MgAu2SiSSe3 (space group Cm); PBEsol; average volume per atom: 23.1 Å3/atom
GaTaO4 (space group Cmmm), +2% uniaxial strain along [010]; HSE06; first-shell O bond distance (max.): 2.116 Å; strain averaged over the two transverse directions: -0.277 %
In₂Al₂N₃As (space group Cm); HSE06; average volume per atom: 15.5 Å3/atom
Pt₂Cu₅Ni (space group I4/mmm), +2% biaxial strain in (100), no Poisson relaxation; r²SCAN; average in-plane stress (σxx + σyy)/2 (tensile > 0): 7.902 GPa
Cs₂GeSeTe (space group P2₁/m); PBEsol; density: 4.314 g/cm³; mean distance to the closest neighbouring atom: 2.931 Å; a: 9.480 Å; lattice parameter b: 4.397 Å; cell length c: 10.23 Å; lattice angle β of the conventional cell: 100.3 degrees
SrCdZnSi2 (space group I-4m2); SCAN; computed energy band gap: 0.00 eV
Fe8B3C (space group P422); HSE06; computed energy band gap: 0.00 eV
NiAu₂Sn₂ (space group P6̄m2); PBEsol; C33: 210.6 GPa; C44: 20.79 GPa; polycrystalline Poisson's ratio ν (Hill average): 0.385; polycrystalline longitudinal sound velocity: 3.567 km s⁻¹; polycrystalline transverse sound velocity: 1.542 km s⁻¹; θD from the mean sound velocity: 195.0 K
CsCl-type RuZr; r²SCAN; density of states within about 0.2 eV of the Fermi energy: 0.259 states/eV per atom; mean Fermi speed: 7.413 10⁵ m/s
NaFeO3 (space group R-3c); CHGNet 0.3.0 (machine-learned potential) (remark: not the ground state; without LO-TO splitting); maximum zone-center phonon frequency (no LO-TO splitting): 547 cm⁻¹
C49 hafnium digermanide, -0.75% isotropic strain within the (001) plane; r²SCAN; minimum optical phonon frequency ω_min at the Γ point (imaginary modes negative): 74.61 cm⁻¹
Lu₃Sc₃TaO₁₂ (space group R3); PBEsol; modulus of rigidity (Hill average): 68.51 GPa; aggregate Young's modulus Y (VRH): 181.1 GPa; highest zone-center phonon frequency of the computed cell: 773.0 cm⁻¹; alloy formation enthalpy from the R3̄ parent compounds Sc₆TaO₁₂ and Lu₆TaO₁₂: 8.387 meV atom⁻¹; polycrystalline Poisson's ratio ν (Hill average): 0.322; polycrystalline longitudinal sound velocity: 5.863 km s⁻¹
tetragonal double perovskite barium yttrium tantalate; evGW0@r2SCAN; computed energy band gap: 5.49 eV; vs lab value: Ba2YTaO6 (Fm-3m): band gap = 4.6 eV (powder, diffuse reflectance)
SrPdH₆ (space group R3̄m); TASK; hole conductivity effective mass (directional harmonic mean): 0.474 mₑ
CsLiPbF₆ (space group P312); PBEsol; modulus of rigidity (Hill average): 9.45 GPa; aggregate Young's modulus Y (VRH): 24.89 GPa; C11: 38.56 GPa; C12: 18.47 GPa; C13: 14.46 GPa
HfPbGe2O8 (space group Cmm2); PBEsol (remark: doubtful); static dielectric constant: 22.9
In3P2As (space group C2/m); PBEsol; minimum optical phonon frequency ω_min at the Γ point (imaginary modes negative): 39.29 cm⁻¹; κl,avg (300 K): 14.42 W/mK; mean phonon thermal conductivity κph at room temperature, excluding phonon-isotope scattering: 14.44 W/mK
MgGe₂ (space group R3̄m); r²SCAN; average volume per atom: 20.8 Å3/atom
WCo₂ (space group Fd3̄m); r²SCAN (remark: without LO-TO splitting); maximum zone-center phonon frequency (no LO-TO splitting): 371 cm⁻¹
Al₇As₂Sb₅ (space group R3m), [112̄0] axis strained uniaxially by -2%; SCAN; computed minimum vertical band gap: 0.610 eV
Y₂W₂Se₉ (space group P1̄); optB88-vdW; computed minimum vertical band gap: 0.379 eV
Ti3Co2Ir3 (space group P-62m); r2SCAN+SOC; density of states within about 0.2 eV of the Fermi energy: 0.894 states/eV per atom
MgHfRuCu (space group F4̄3m); PBEsol; density of states within about 0.2 eV of the Fermi energy: 0.623 states/eV per atom; mean Fermi speed: 4.701 10⁵ m/s; modulus of rigidity (Hill average): 43.08 GPa; aggregate Young's modulus Y (VRH): 117.5 GPa; C11: 172.3 GPa; C12: 128.4 GPa
Fe₆In₅Pb (space group Immm); PBEsol; formation enthalpy: 0.11 eV per atom
Al₂Cl₂I₃Br (space group P1); r2SCAN+D4 (remark: doubtful: it includes the strain energy of another functional's geometry); formation enthalpy: -1.29 eV per atom
Sr₂Mn₂OSe₂F₂ (space group I4/mmm), 12 GPa; LDA; magnetic moment: 0.88 μB per atom
Sc₃Tl₂InSe₆ (space group C2/m); HISS; effective mass of electrons: 0.69 mₑ
ZrMoZn₄ (space group F4̄3m), -0.5% isotropic strain within the (111) plane; LAK; density of states within about 0.2 eV of the Fermi energy: 0.388 states/eV per atom
damiaoite (PtIn₂); PET-OMAD-S (machine-learned potential); average volume per atom: 21.6 Å3/atom; vs lab value: volume = 21.48 Å³/atom (diffraction)
Mo₂Al (space group P3̄m1); PBEsol; minimum optical phonon frequency ω_min at the Γ point (imaginary modes negative): 189.5 cm⁻¹; e-ph resistivity at room temperature (I ∥ ab): 12.45 uOhm cm; ρc (phonon-limited, 300 K): 19.10 uOhm cm; dimensionless electron–phonon coupling λel-ph: 0.458; electron mean free path at room temperature: 7.271 nm
Au4Mg3In5 (space group P-43m); HISS; average volume per atom: 22.7 Å3/atom
Mg₂SnSiP₄ (space group I4̄); r²SCAN; average volume per atom: 22.9 Å3/atom